Simulation summary

With HSE, we obtain for rhombohedral ScLaP<sub>2</sub> in R-3m a computed band-gap energy of 0.00 eV.
With N12, we obtain for Pb<sub>In</sub> in hexagonal AlGaInN<sub>3</sub> in P6<sub>3</sub>mc (site fraction 1/8) a computed largest E<sub>g</sub> near the Fermi energy of 0.546 eV and a computed energy gap between occupied and unoccupied states of 0.000 eV.
Calculations on monoclinic Sn<sub>3</sub>Ge<sub>4</sub>(001) in C2/m (H-capped slab of thickness 12.8 Å) with HSE yield a computed smallest direct gap of 1.081 eV.
With HSE, we obtain for La<sub>Y</sub> (site 2 of 4) in rhombohedral Y<sub>4</sub>Ba<sub>3</sub>O<sub>9</sub> in R3 (site fraction 1/8) a computed largest E<sub>g</sub> near the Fermi energy of 4.773 eV and a computed energy gap between occupied and unoccupied states of 4.773 eV. Experiment gives undoped Y4Ba3O9 (R3) a band gap of 5.59 eV (powder, diffuse reflectance).
With r²SCAN+SOC, we obtain for N<sub>C</sub> in hexagonal CuCo<sub>3</sub>LaC in P6/mmm (site fraction 1/6) a near-Fermi-level density of states (DOS, window half-width ≈ 0.4 eV) of 0.691 states/eV per atom.
Calculations on Ag3Pd5 in Imm2 with AM05 yield a near-Fermi-level density of states (DOS, window half-width ≈ 0.4 eV) of 0.966 states/eV per atom.
With r²SCAN, we obtain for monoclinic Cu<sub>6</sub>PdAg<sub>9</sub> in C2/m (long dopant–dopant distance) (remark: doubtful) a near-Fermi-level density of states (DOS, window half-width ≈ 0.4 eV) of 0.254 states/eV per atom.
With r²SCAN, we obtain for monoclinic Zr<sub>6</sub>B<sub>2</sub>CS<sub>3</sub> in C2/m a smallest interatomic separation of 2.361 Å.
With PET-MAD-S 1.6 (machine-learned potential), we obtain for monoclinic In<sub>3</sub>Sc<sub>6</sub>CdMg<sub>2</sub> in C2/m an enthalpy of formation of -0.38 eV per atom.
With r²SCAN, we obtain for monoclinic Bi<sub>4</sub>Au<sub>3</sub>AgCs<sub>8</sub> in C2/m an enthalpy of formation of -0.52 eV per atom.
Calculations on tetragonal RuPdSrGe<sub>2</sub>(100) in I-4m2 (4.2-Å-thick slab) with r²SCAN yield an electron work function of 3.94 eV.
Calculations on the (001) surface of Ta4SiSe8 in F-43m (10.3 Å film) with r²SCAN yield an ionization energy of 4.49 eV.
Calculations on monoclinic OsKRbO<sub>2</sub>F<sub>4</sub> in Cm with r²SCAN yield an enthalpy of formation of -2.21 eV per atom.
Calculations on monoclinic W<sub>6</sub>S<sub>8</sub>TeSe<sub>3</sub> in Cm with PET-OMat-S (machine-learned potential) (remark: doubtful: it includes the strain energy of another functional's geometry) yield an enthalpy of formation of -0.66 eV per atom.
With PET-OMAD-S (machine-learned potential), we obtain for Ca2GaGeAs in P21/m a modulus of rigidity (Hill average) of 19.04 GPa, an E<sub>VRH</sub> of 48.30 GPa, a Poisson's ratio ν<sub>H</sub> in the Hill approximation of 0.269, a longitudinal wave velocity of the polycrystalline aggregate of 3.913 km/s, a transverse acoustic velocity v<sub>T</sub> in polycrystalline form of 2.201 km/s and a Debye temperature from elastic wave velocities of 248.9 K.
Calculations on a two-dimensional crystal of orthorhombic BaSeS in Cmcm (2-layer-thick film) with rVV10 yield an energy of cleavage of 0.49 J/m².
Calculations on Rh substituting for Li in ferroelectric LiTaO3 in R3c (1 in 8) with optB88-vdW (remark: doubtful: it includes the strain energy of another functional's geometry) yield a substitution energy of 5.65 eV.
Calculations on Hg substituting for Ga in Cu2Ga2Se3Te in C2 (1 in 8) with HLE16 yield a computed largest E<sub>g</sub> near the Fermi energy of 1.035 eV and a computed energy gap between occupied and unoccupied states of 0.000 eV.
Calculations on Ir6SnGe in I-42m with r²SCAN yield a near-Fermi-level density of states (DOS, window half-width ≈ 0.4 eV) of 0.638 states/eV per atom.
Calculations on neutral Te<sub>Cd</sub> (site 4 of 4) in monoclinic ordered Cd<sub>0.5</sub>Zn<sub>0.5</sub>S<sub>0.875</sub>Te<sub>0.125</sub> in Pm (32-atom host supercell, chemical potentials taken from the elemental phases) with r²SCAN+D3(BJ) yield an energy of formation of 3.36 eV.
With r²SCAN, we obtain for triclinic W<sub>2</sub>Mo<sub>4</sub>SrS<sub>8</sub> in P-1 an enthalpy of formation of -1.00 eV per atom.
Calculations on orthorhombic WTiSi(100) in Pnma (10.0-Å-thick slab) with GGA-PBEsol yield a near-Fermi-level density of states (DOS, window half-width ≈ 0.2 eV) of 0.719 states/eV per atom.
Calculations on Mn<sub>Co</sub> in hexagonal Co<sub>3</sub>Si in P6<sub>3</sub>/mmc (site fraction 1/18) with GGA-PBEsol yield a lattice parameter along the a axis of 4.903 Å, a lattice parameter c of 3.914 Å, a mean distance between the dopant and its 12 nearest neighbours of 2.442 Å and a relative change in volume per atom of 0.700 %.
With HSE, we obtain for orthorhombic Ni<sub>3</sub>Fr<sub>2</sub>S<sub>4</sub>(110) in Fmmm (5.1-Å-thick slab) a net spin moment of 0.22 μB per atom.